Computed values

r2SCAN meta-GGA predicts that Ti4AgGaC2 [P-6m2] (remark: the magnetic order is undecided) has a largest atomic moment of 0.12 μB, a magnetisation of 0.06 T and a size of the spin polarisation at Fermi level of 23 %.

r2SCAN meta-GGA predicts that Gd2Zn [I4/mmm] has a largest atomic moment of 7.42 μB, a magnetisation of 2.33 T, a size of the spin polarisation at Fermi level of 30 % and a lead of parallel spins over the best other order of 23 meV per magnetic atom.

r2SCAN meta-GGA predicts that Hf7VO16 [Fm-3m] (remark: the magnetic order is undecided) has a largest atomic moment of 0.94 μB, a magnetisation of 0.05 T and a lead of parallel spins over the best other order of 0.0 meV per magnetic atom.

r2SCAN meta-GGA predicts that UTi4N4 [I4/m] has a largest atomic moment of 1.55 μB and a lead of parallel spins over the best other order of -11 meV per magnetic atom.

r2SCAN meta-GGA predicts that L12 Fe3Ga has a largest atomic moment of 2.60 μB, a magnetisation of 1.76 T, a size of the spin polarisation at Fermi level of 48 % and a lead of parallel spins over the best other order of 155 meV per magnetic atom. As measured, Fe3Ga (Fm-3m) has an ordered moment of 2.18 μB (for Fe, 298 K, site D).

r2SCAN meta-GGA gives ZrNiAl-type GdPdAl (remark: the magnetic order is undecided) a largest atomic moment of 7.12 μB, a magnetisation of 1.42 T, a size of the spin polarisation at Fermi level of 6 % and a lead of parallel spins over the best other order of 1 meV per magnetic atom.

HSE06 hybrid DFT predicts that BaRu2O6 [P-31m] has a largest atomic moment of 1.54 μB, a magnetisation of 0.00 T and a lead of parallel spins over the best other order of -168 meV per magnetic atom.

r2SCAN meta-GGA gives CuV5O12 [C2] (remark: the magnetic order is undecided) a largest atomic moment of 1.35 μB, a magnetisation of 0.10 T and a lead of parallel spins over the best other order of 2 meV per magnetic atom.

HSE06 hybrid DFT predicts that Pb2ZnMnO6 [R3] has a largest atomic moment of 4.20 μB and a magnetisation of 0.46 T.

r2SCAN meta-GGA gives WAg8Ge7Si8P24 [Cm] (remark: the magnetic order is undecided) a largest atomic moment of 0.25 μB, a magnetisation of 0.00 T, a size of the spin polarisation at Fermi level of 0.00 % and a lead of parallel spins over the best other order of -4 meV per magnetic atom.

r2SCAN meta-GGA predicts that Ne63Li [Fm-3m] (remark: the magnetic order is undecided) has a largest atomic moment of 0.35 μB and a magnetisation of 0.01 T.

r2SCAN meta-GGA gives FeCu2Al4 [I4/mmm] a largest atomic moment of 1.63 μB, a magnetisation of 0.00 T, a size of the spin polarisation at Fermi level of 0.00 % and a lead of parallel spins over the best other order of -78 meV per magnetic atom.

r²SCANh predicts that Sc15W16MoN48 [P1] (remark: the magnetic order is undecided) has a largest atomic moment of 1.45 μB and a magnetisation of 0.04 T.

r²SCAN+rVV10 gives Hf2OsIr [Fm-3m] a largest atomic moment of 0.34 μB, a magnetisation of 0.09 T, a size of the spin polarisation at Fermi level of 20 % and a lead of parallel spins over the best other order of 5 meV per magnetic atom.

r²SCANh gives CuZn8Al15O32 [R-3m] (remark: the magnetic order is undecided) a largest atomic moment of 1.08 μB and a magnetisation of 0.04 T.

r2SCAN meta-GGA gives CeCoSi [P4/nmm] a largest atomic moment of 0.88 μB, a magnetisation of 0.08 T, a size of the spin polarisation at Fermi level of 37 % and a lead of parallel spins over the best other order of -19 meV per magnetic atom.

r²SCAN+U predicts that La8HoCu7O24 [Pm-3m] (remark: 4f moments left out) has a largest atomic moment of 0.79 μB, a magnetisation of 0.04 T and a size of the spin polarisation at Fermi level of 21 %.

r2SCAN meta-GGA gives La3BiCu2O8 [P4mm] a largest atomic moment of 0.46 μB, a magnetisation of 0.00 T, a size of the spin polarisation at Fermi level of 0.00 % and a lead of parallel spins over the best other order of -37 meV per magnetic atom.

r2SCAN meta-GGA gives Y6MnBi2 [P-62m] a largest atomic moment of 3.93 μB, a magnetisation of 0.06 T, a size of the spin polarisation at Fermi level of 29 % and a lead of parallel spins over the best other order of 120 meV per magnetic atom.

r2SCAN meta-GGA predicts that Fe31Si [Fm-3m] has a largest atomic moment of 2.81 μB, a magnetisation of 2.51 T, a size of the spin polarisation at Fermi level of 62 % and a lead of parallel spins over the best other order of 79 meV per magnetic atom.

r²SCANh predicts that Sn7RuO16 [C2] (remark: the magnetic order is undecided) has a largest atomic moment of 1.21 μB, a magnetisation of 0.08 T and a lead of parallel spins over the best other order of 0.0 meV per magnetic atom.

r2SCAN meta-GGA gives W3Fe3N [Fd-3m] a largest atomic moment of 2.69 μB, a magnetisation of 1.09 T, a size of the spin polarisation at Fermi level of 1 % and a lead of parallel spins over the best other order of 75 meV per magnetic atom. When W3Fe3N (Fd-3m) is measured, the saturation moment per atom is 0.326 μB (eta-6 carbide type, polycrystal, 5 K, SQUID magnetometry).

r²SCAN+U gives KVSi2O6 [C2/c] a largest atomic moment of 1.57 μB, a magnetisation of 0.20 T and a lead of parallel spins over the best other order of 1 meV per magnetic atom.

OFR2 predicts that Ta2N3 [P21/m] (remark: the magnetic order is undecided) has a largest atomic moment of 0.06 μB, a magnetisation of 0.04 T, a size of the spin polarisation at Fermi level of 35 % and a lead of parallel spins over the best other order of 2 meV per magnetic atom.

r2SCAN meta-GGA predicts that Bi5Fe2O12 [C2/m] has a largest atomic moment of 3.44 μB, a magnetisation of 0.00 T and a lead of parallel spins over the best other order of -15 meV per magnetic atom.

r2SCAN meta-GGA gives FeAl6Ge2 [P-62m] (remark: the magnetic order is undecided) a largest atomic moment of 1.01 μB, a magnetisation of 0.00 T, a size of the spin polarisation at Fermi level of 0.00 % and a lead of parallel spins over the best other order of -3 meV per magnetic atom.

r2SCAN meta-GGA gives Ca16NiSi7O32 [P1] a largest atomic moment of 1.13 μB and a magnetisation of 0.03 T.

HSE06 hybrid DFT predicts that CuTi2O5 [C2/c] has a largest atomic moment of 0.76 μB, a magnetisation of 0.00 T and a lead of parallel spins over the best other order of -7 meV per magnetic atom.

r2SCAN meta-GGA predicts that Fe2CoSn3 [Cmmm] has a largest atomic moment of 2.69 μB, a magnetisation of 0.71 T, a size of the spin polarisation at Fermi level of 29 % and a lead of parallel spins over the best other order of 8 meV per magnetic atom.

DFT (PBEsol) predicts that chromium gallium carbide MAX phase [P6_3/mmc] (remark: the magnetic order is undecided) has a largest atomic moment of 0.26 μB, a magnetisation of 0.00 T, a size of the spin polarisation at Fermi level of 0.00 % and a lead of parallel spins over the best other order of -1 meV per magnetic atom.

r2SCAN meta-GGA gives SrTcO3 [Pnma] a largest atomic moment of 1.49 μB, a magnetisation of 0.00 T and a lead of parallel spins over the best other order of -349 meV per magnetic atom. In experiments on it, the ordered moment is 1.9 μB (perovskite, powder, for Tc, earlier experiment).

r²SCAN+rVV10 gives In15WSe16S8 [Cm] (remark: the magnetic order is undecided) a largest atomic moment of 1.34 μB, a magnetisation of 0.03 T and a lead of parallel spins over the best other order of 0.0 meV per magnetic atom.